First-principles data

Crystal	Symmetry	Case	Method	Remark	Highest phonon wavenumber at q = 0 (without LO–TO splitting) [cm⁻¹]	measured
Mg$_{6}$Ga$_{3}$Si$_{2}$Ge	C2, #5	-0.8% (001) biaxial strain	PBEsol	without LO-TO splitting	338	-
InAlB$_{2}$N$_{4}$	I-42m, #121	-	PET-OMAD-S (machine-learned potential)	without LO-TO splitting	908	-
NbOClBr$_{2}$	C2, #5	-	rVV10	without LO-TO splitting	593	-
Pd$_{3}$Au	I4/mmm, #139	-	HISS	doubtful: it relaxed to a cell whose proportions differ from the given one's by over 8%; without LO-TO splitting	195	-
FeNi$_{5}$	Cmmm, #65	fixed PdNi$_{5}$ cell	r2SCAN	without LO-TO splitting	257	-
OBr$_{2}$	I4$_{1}$/amd, #141	-	r2SCAN+D3(BJ)	without LO-TO splitting	517	-
TiTa$_{3}$C$_{2}$P$_{2}$	P3m1, #156	-	PBEsol	without LO-TO splitting	659	-
Na$_{2}$HfTeO$_{6}$	R-3, #148	-	HSE06	without LO-TO splitting	885	-
KNa$_{2}$P	Pmmn, #59	-	r2SCAN	without LO-TO splitting	235	-
Cd$_{3}$SSe$_{2}$	I-4m2, #119	-	r2SCAN	without LO-TO splitting	257	-
InRh$_{2}$NiC	P4/mmm, #123	-	HISS	without LO-TO splitting	470	-
Hg$_{2}$SnPbAs$_{4}$	I-42m, #121	-	PBEsol	without LO-TO splitting	210	-
TiMo2TaSi4	Pmm2	-	PET-OMat-S (machine-learned potential)	without LO-TO splitting	420	-
ScSbSe$_{3}$	P2$_{1}$/m, #11	uniaxial strain ε = -1% along [100]	rVV10	without LO-TO splitting	246	-
AgLiZnTe$_{2}$	P3m1, #156	-	PBEsol	without LO-TO splitting	308	-
YCoAl$_{2}$	Cmcm, #63	uniaxial strain ε = +1% along [100]	HSE06	without LO-TO splitting	344	-
α-Bi$_{2}$SeO$_{5}$	Aem2, #39	+0.8% (100) biaxial strain	rVV10	without LO-TO splitting	743	-
MgTi$_{2}$O$_{5}$	Cmcm, #63	fixed MgCr$_{2}$O$_{5}$ cell	PBEsol	without LO-TO splitting	726	MgTi2O5 (Cmcm): highest zone-centre phonon 784 cm⁻¹ (at room temperature, by Raman spectroscopy, on a powder)
CaFeO$_{3}$	Pm-3m, #221	fixed BaFeO$_{3}$ cell	PBEsol	without LO-TO splitting	455	-
B$_{2}$Al$_{5}$As$_{4}$Sb$_{3}$	R3m, #160	-	N12	without LO-TO splitting	563	-
Rb2SiP2	Ibam	-	MACE-MPA-0 (machine-learned potential)	without LO-TO splitting	423	-
NaAlAsH	P6$_{3}$mc, #186	6 GPa	r2SCAN	without LO-TO splitting	1779	-
BeHgS$_{2}$	R3m, #160	-	PBEsol	without LO-TO splitting	588	-
BaAg$_{5}$	F-43m, #216	-	MACE-MPA-0 (machine-learned potential)	without LO-TO splitting	163	-
B20 RuGe	P213	-3% uniaxial strain along [001], other dimensions held	SOGGA	without LO-TO splitting	321	-
SrK$_{2}$SiS$_{3}$Se	P1, #1	-	PBEsol	without LO-TO splitting	504	-
CoSnSb	F-43m, #216	-	PBEsol	without LO-TO splitting	173	-
NbCu$_{2}$Zn$_{3}$	P4/mmm, #123	-	PBEsol	without LO-TO splitting	233	-
AuSH	P-1, #2	-	rVV10	doubtful: it relaxed to a cell whose proportions differ from the given one's by over 8%; without LO-TO splitting	4134	-
In5P2As2Sb	Imm2	-	PBEsol	without LO-TO splitting	311	-
RbIr$_{2}$As$_{2}$	I4/mmm, #139	-	PBEsol	without LO-TO splitting	260	-
Ga$_{2}$Al$_{2}$PAs$_{3}$	Fmm2, #42	+1.5% (001) biaxial strain	PBEsol	without LO-TO splitting	404	-